## SnPt2Te6 (space group P-3m1), -0.8% uniaxial strain along [0001]
PBE+D3(BJ) results
density of states within about 0.2 eV of the Fermi level: 0.446 states/eV per atom
energy relative to the unstrained cell: 0.226 meV/atom
uniaxial stress, positive in tension: -0.439 GPa

## PbSb2Te4 (space group I-4m2, No. 119)
MACE-MPA-0 (machine-learned potential) results
volume: 35.0 Å³/atom

## Ge3P4 (space group P63/m)
PET-OMAD-S (machine-learned potential) results
shear modulus (Hill average): 20.73 GPa
Young's modulus (Hill average): 54.49 GPa
elastic constant C11: 75.80 GPa
elastic constant C12: 40.85 GPa
elastic constant C13: 32.08 GPa
elastic constant C33: 78.86 GPa

## AgPtAu2 (space group P-6m2)
GGA-PBE results
energy of formation: 0.00 eV/atom

## Mg10TlGa (space group C2, No. 5)
r²SCAN results
mean distance from the Ga site to its 12 nearest neighbours: 3.099 Å

## TiSiO4 (space group Cmmm)
mBJ results
hole mass (harmonic mean over directions): 1.865 m_e

## MgCr2F10 (space group C2, No. 5)
PBE+U results
energy of formation: -2.90 eV/atom

## TaNb2AsO10 (space group Pm, No. 6)
TPSS results
calculated band gap: 0.48 eV

## ordered PbHf0.5Ti0.5O3 (space group P4mm, No. 99)
GGA-PBE results
volume: 13.9 Å³/atom

## TaNb5As3P3 (space group Cm, No. 8), +3.6% shear deformation between [010] and [001]
r²SCAN results
calculated band gap: 0.00 eV

## nickelous oxide (space group R-3m, No. 166), -1.2% [0001] uniaxial strain
GGA-PBEsol results
lattice constant a: 2.936 Å
lattice constant c: 7.004 Å
density: 7.114 g/cm³
mean distance to the nearest neighbour: 2.058 Å
shortest distance from Ni to its first shell of neighbours: 2.058 Å
longest distance from Ni to its first shell of neighbours: 2.058 Å
expt.: unstrained NiO (NaCl type, rhombohedrally distorted, R-3m): a = 4.18 Å; unstrained NiO (trigonal, R-3m): density 6.79 g/cm³ (296 K, X-ray density)

## ZrSi3C4 (space group P3m1, No. 156)
revPBE results
mean electron mass: 1.30 m_e

## CoCu (space group P4/nmm, No. 129)
AM05 results
remark: doubtful: it includes the strain energy of another functional's geometry
energy of formation: 0.10 eV/atom

## RuCu (space group Cmmm, No. 65)
GGA-PBEsol results
energy of formation: 0.42 eV/atom

## TaNbCN (space group Pm, No. 6), +1.5% [100] uniaxial strain
DFT-LDA results
density of states within about 0.2 eV of the Fermi level: 0.577 states/eV per atom

## ReNbTe4 (space group P3m1, No. 156)
rev-vdW-DF2 results
energy of formation: -0.05 eV/atom

## rock-salt caesium chloride
PBEsol+D3 results
volume: 40.7 Å³/atom
expt.: volume 43.24 Å³/atom (diffraction)

## ordered In0.5Ga0.5AlS3 (space group R3, No. 146)
HSE06@PBE results
calculated smallest direct gap: 2.385 eV

## In8SeS4Te3 (space group Cmm2), -0.75% uniaxial strain along [001]
GGA-PBEsol results
calculated band gap: 0.00 eV

## YAl2Ge2 (space group P-3m1, No. 164)
GGA-PBEsol results
resistivity times mean free path, ρλ (along c): 87.94 10⁻¹⁶ Ω m²

## ordered Ge0.5Si0.5O2 (space group Cmmm, No. 65), -1.2% [001] uniaxial strain
GGA-PBEsol results
static permittivity: 12.3

## Ba2TiRuO6 (space group P4/mmm, No. 123), -0.5% equibiaxial strain in (001)
GGA-PBE results
remark: doubtful
net moment: 0.06 μB/atom

## yttrium trichloride, 2D sheet
LDA (VWN) results
hole mass (harmonic mean over directions): 3.347 m_e

## fluorite zirconium(IV) oxide, at p = 4 GPa
GGA-PBEsol results
volume: 10.7 Å³/atom
expt.: ZrO2 (Fm-3m) at ambient pressure: volume 11.34 Å³/atom (diffraction)